Formula & Space group & Case & experiment & Theory & Remark & Volume [Å³ per atom] \\
\hline
cubic BaZrO3 & Pm-3m & -1.2% biaxial strain in the (110) plane & unstrained BaZrO3 (Pm-3m): volume 14.73 Å³/atom (diffraction) & rigid-ion Morse (force field) & - & 14.6 \\
SiGe & R-3m & - & - & GFN1-xTB (tight binding) & - & 23.0 \\
MnPdCoNi5 & Pmm2 & - & - & PET-OMat-S (machine-learned potential) & - & 11.6 \\
lithium lanthanum tin phosphide (LiLaSnP$_{2}$) & Pmmm & - & - & SevenNet-0 (machine-learned potential) & - & 21.8 \\
SrMnPt intermetallic & Imma & - & - & DFT-PBE & not the ground state & 21.1 \\
TiAlCo$_{6}$ intermetallic & P4/mmm & - & - & MACE-MPA-0 (machine-learned potential) & - & 11.6 \\
magnesium lanthanum lutetium oxide (MgLaLuO$_{4}$) & I4mm & - & - & MACE-MPA-0 (machine-learned potential) & - & 12.7 \\
Ti4InAlN2 & P-6m2 & - & - & DFT-PBE & - & 13.9 \\
GeSi$_{5}$C$_{6}$ & P3m1 & - & - & DFT-PBEsol & - & 10.6 \\
BiGa3N4 & Pm & - & - & DFT-PBE & - & 13.7 \\
nickel manganese tin oxide (NiMn$_{2}$SnO$_{6}$) & R3 & (0001) plane strained biaxially by -1.5% & - & MACE-MPA-0 (machine-learned potential) & - & 10.9 \\
ceria (CeO$_{2}$) & Fm$\bar{3}$m & - & volume 13.18 Å³/atom (298 K, diffraction) & DFT (r2SCAN) & - & 13.4 \\
cobalt nickel silicide (Co$_{3}$NiSi$_{8}$) & I4/mmm & - & - & DFT-PBE & - & 12.9 \\
rock-salt GeSe & Fm$\bar{3}$m & - & GeSe (Pnma): volume 22.91 Å³/atom (diffraction) & DFT (r2SCAN) & - & 22.0 \\
tungsten titanium oxide (WTiO$_{4}$) & Pnc2 & [100] axis strained uniaxially by -0.8% & - & PET-OMAD-S (machine-learned potential) & - & 10.7 \\
InBPSb & R3m & at 6 GPa & - & MACE-MPA-0 (machine-learned potential) & - & 20.8 \\
Ru2Ge3 & P-4c2 & +1.5% biaxial strain in the (001) plane & unstrained Ru2Ge3 (P-4c2): volume 14.76 Å³/atom (diffraction) & DFT (r2SCAN) & - & 15.5 \\
lanthanum cobalt boride (LaCo$_{2}$B$_{2}$) & I4/mmm & (001) plane strained biaxially by +0.8% & - & DFT (r2SCAN) & - & 13.3 \\
zinc-blende AlSb & - & - & volume 28.86 Å³/atom (diffraction) & MACE-MPA-0 (machine-learned potential) & - & 29.9 \\
manganese nickel phosphide (MnNiP) & Pnma & - & - & DFT (LDA) & - & 10.5 \\
CdMnS2 & Cm & +1.6% uniaxial strain along [100] & - & DFT-PBEsol & - & 22.9 \\
Ga$_{3}$Sn intermetallic & Cm & - & - & BLYP & - & 26.5 \\
lanthanum indium antimonide (LaInSb) & I4$_{1}$md & pressure: 1 GPa & - & DFT-PBE & - & 30.9 \\
Al$_{2}$ZnO$_{4}$ spinel & Fd$\bar{3}$m & - & volume 9.44 Å³/atom (diffraction) & DFT-PBEsol & - & 9.5 \\
titanium carbide (TiC) & P6$_{3}$/mmc & - & TiC (Fm-3m): volume 10.13 Å³/atom (diffraction) & DFT-PBEsol & - & 11.8 \\
ordered W$_{0.5}$Mo$_{0.5}$SSe & P3m1 & (0001) plane strained biaxially by +1% & - & PBE+D3(BJ) & - & 18.9 \\
hafnium molybdenum nitride (HfMo$_{2}$N$_{3}$) & P$\bar{6}$m2 & - & - & DFT-PBE & - & 10.7 \\
MoNbS$_{3}$Se & P3m1 & pressure: 6 GPa & - & r2SCAN+D3(BJ) & - & 17.6 \\
Ru$_{7}$Co intermetallic & P4/mmm & - & - & DFT-PBEsol & - & 13.0 \\
ordered Ga$_{0.25}$Al$_{0.75}$N & Pmc2$_{1}$ & Pmc21 ordering, 33% unlike pairs & - & DFT-PBE & - & 10.9 \\
molybdenum chromium carbide (MoCr$_{22}$C$_{6}$) & Fm$\bar{3}$m & - & - & DFT-PBE & - & 10.2 \\
Mg2Bi & P6/mmm & - & - & SevenNet-l3i5 (machine-learned potential) & doubtful: it relaxed to a cell whose proportions differ from the given one's by over 8% & 26.4 \\